Simulation summary

rutile SnO2 (space group P42/mnm), -0.75% uniaxial strain along [001] by CHGNet 0.3.0+D3(BJ) (machine-learned potential) => atomic volume 12.4 Å³/atom; vs expt.: unstrained SnO2 (P42/mnm): volume = 11.91 Å³/atom (diffraction)
Ba3MgNb2O9 (space group No. 164), -3.6% [0001] uniaxial strain, lateral dimensions fixed by r2SCAN meta-GGA => computed energy band gap 3.16 eV